Benchmark for C5H6O2 (P212121)

Volume. Calculations give 8.34 Å³/atom with r2SCAN+rVV10. Experiment gives 9.19 Å³/atom (163 K, diffraction).